Calculated properties

| Formula | Symmetry | Case | Functional | Remark | Result | experimental value |
|---|---|---|---|---|---|---|
| Y₂NiIn | - | (110) thin film, film thickness ~7 Å, plane indexed on the ordered lattice | HSE06 | - | computed band gap 0.00 eV | - |
| tetragonal WPd₂Ag | P4/mmm, no. 123 | (110) surface plane, d_slab = 5.9 Å | HSE12s | - | computed band gap 0.00 eV | - |
| monoclinic Ge₆SiC | Cm, no. 8 | (010) surface plane, d_slab = 9.4 Å | HSE06 | - | computed band gap 0.40 eV | - |
| tetragonal ordered Ca₄Sb₂.₅P₀.₅ | I4̄, no. 82 | neutral Sb self-interstitial (Sbᵢ), 28 atoms/cell | r²SCAN+rVV10 | - | density of states within about 0.4 eV of the Fermi level 0.391 states/eV per atom | - |
| CuAu-ordered copper indium sulfide | P4̄m2, no. 115 | Ag at the In position (Ag_{In}), substitution level 1/8 | EV93 | - | computed widest gap near the Fermi level 0.631 eV; computed gap between filled and empty levels 0.000 eV | undoped CuInS2 (chalcopyrite, I-42d): band gap = 1.5 eV |
| tetragonal SrCo₂Ga₂ | P4/nmm, no. 129 | - | PBEsol | - | density of states within about 0.2 eV of the Fermi level 0.641 states/eV per atom; shear modulus (Hill average) 34.80 GPa; Young's modulus (Hill average) 93.07 GPa; elastic constant C11 148.8 GPa; elastic constant C12 51.93 GPa; elastic constant C13 83.10 GPa | - |
| monoclinic Zr₂Sn₂S₇Se | Pm, no. 6 | isolated sheet, 1L nanosheet | r²SCAN+D3(BJ) | - | formation energy -1.08 eV per atom | - |
| monoclinic PtNi₇Ge₈ | Cm, no. 8 | Fe at the Ni position (Fe_{Ni}) (site 4 of 5), substitution level 1/14 | HSE06 | - | density of states within about 0.4 eV of the Fermi level 0.213 states/eV per atom | - |
| hexagonal Ti₅Ge₃N | P6₃/mcm, no. 193 | neutral N-on-Ge antisite (N_{Ge}), 36 atoms/cell | r²SCAN | - | density of states within about 0.4 eV of the Fermi level 0.572 states/eV per atom | - |
| trigonal NiTeS | P3m1, no. 156 | isolated sheet, 2 layers thick | HSE06+D3(BJ) | doubtful | work function 4.32 eV | - |
| rhombohedral PdCu | R3̄m, no. 166 | (101̄0) surface plane, d_slab = 9.3 Å | MACE-MPA-0 (machine-learned potential) | - | surface energy 1.50 J/m² | - |
| cubic CaIrP | P2₁3, no. 198 | Co at the Ir position (Co_{Ir}), substitution level 1/8 | r²SCAN | - | density of states within about 0.4 eV of the Fermi level 0.252 states/eV per atom | - |
| monoclinic Ba₅SnS₆ | C2/m, no. 12 | (010) surface plane, d_slab = 13.3 Å | LDA | doubtful: it includes the strain energy of another functional's geometry | surface energy 0.70 J/m² | - |
| orthorhombic InAlS₂Se | Cmc2₁, no. 36 | isolated sheet, 1L nanosheet | HSE06+D3 | - | mean distance to the nearest neighbour 2.332 Å; height between the outermost atoms 7.394 Å; lattice constant a 3.833 Å; lattice constant b 6.184 Å | - |
| orthorhombic IrNi₃Si₂ | Pmc2₁, no. 26 | Cu at the Ni position (Cu_{Ni}) (next to 8 Ni and 5 Si), substitution level 1/12 | r²SCAN | - | lattice constant a 3.648 Å; lattice constant b 6.907 Å; lattice constant c 5.543 Å; mean distance from the doped site to its 13 nearest neighbours 2.650 Å; change in volume per atom 0.688 % | - |
| BaCoRhGe2 | I-4m2 | (100) surface, 4.1 Å film | r²SCAN | - | work function 4.40 eV | - |
| Pt2Cu3Zn3 | Pmmm | neutral Cu vacancy (next to 2 Cu, 4 Pt and 6 Zn), 32-atom cell | r²SCAN+SOC | - | density of states within about 0.4 eV of the Fermi level 0.285 states/eV per atom | - |
| rhombohedral V₃C₂ | R3̄c, no. 167 | - | PET-OMat-S (machine-learned potential) | - | shear modulus (Hill average) 127.2 GPa; Young's modulus (Hill average) 326.0 GPa; elastic constant C11 402.3 GPa; elastic constant C12 161.4 GPa; elastic constant C13 176.4 GPa; elastic constant C33 408.6 GPa | - |
| α′-Ag3In | Pm-3m | Al substituting for In, 1 in 8 | LDA | doubtful | density of states within about 0.4 eV of the Fermi level 0.322 states/eV per atom | - |
| rhombohedral Pt₃In₄ | R3̄m, no. 166 | Mg at the In position (Mg_{In}) (7-fold site), substitution level 1/16 | HSE06 | - | density of states within about 0.4 eV of the Fermi level 0.336 states/eV per atom | - |
| monoclinic Na₄MgGe₂Se₆ | C2, no. 5 | - | GW (G0W0 from HSE06) | - | computed widest gap near the Fermi level 3.751 eV; computed gap between filled and empty levels 3.751 eV | band gap = 2.53 eV (UV-vis-NIR diffuse reflectance) |
| tetragonal magnesium selenate | I4̄, no. 82 | (100) surface plane, d_slab = 10.8 Å | PBEsol | - | electron affinity 4.94 eV | - |
| MnCo5Ga6 | Immm | (001) surface, 6.0 Å film | r²SCAN+rVV10 | doubtful: it includes the strain energy of another functional's geometry | surface energy 1.68 J/m² | - |
| Cs3InF4 | R3m | - | PBEsol | - | bulk modulus 21 GPa | - |
| zinc-blende indium(III) antimonide | F4̄3m, no. 216 | Au at the In position (Au_{In}), substitution level 1/16 | PBEsol | - | substitution energy 0.96 eV | - |
| monoclinic Sb₂AsTe₂ | C2/m, no. 12 | - | LDA | - | density of states within about 0.4 eV of the Fermi level 0.258 states/eV per atom | - |
| tetragonal CaCoNiGe₂ | I4̄m2, no. 119 | (100) surface plane, d_slab = 5.9 Å | HSE06 | - | net magnetic moment 0.27 μB per atom | - |
| hexagonal Ni₂SnTe₂ | P6₃/mmc, no. 194 | isolated sheet, 1L nanosheet | HSE06+D3(BJ) | - | computed band gap 0.00 eV | - |
| tetragonal NbMo₅Pt₂ | P4̄m2, no. 115 | - | r²SCAN+SOC | - | density of states within about 0.4 eV of the Fermi level 1.008 states/eV per atom | - |
| trigonal magnesium orthosilicate | P3̄m1, no. 164 | H at the O position (H_{O}) (site 1 of 2), substitution level 1/24 | r²SCAN | - | lattice constant a 5.917 Å; lattice constant c 4.844 Å; mean distance from the doped site to its nearest neighbour 1.887 Å; change in volume per atom 0.664 % | - |
| triclinic W₂Sn₂Te₃S₅ | P1, no. 1 | - | r²SCAN+rVV10 | doubtful: the cells may differ in a second way, such as a distortion that only some of them made, so their differences needn't come from the stated change | density of states within about 0.4 eV of the Fermi level 0.402 states/eV per atom; shear modulus (Hill average) 11.13 GPa; Young's modulus (Hill average) 29.76 GPa | - |
| monoclinic Sr₂SiF₈ | C2/m, no. 12 | (001) surface plane, d_slab = 4.4 Å | HSE06 | - | electron affinity 1.20 eV | - |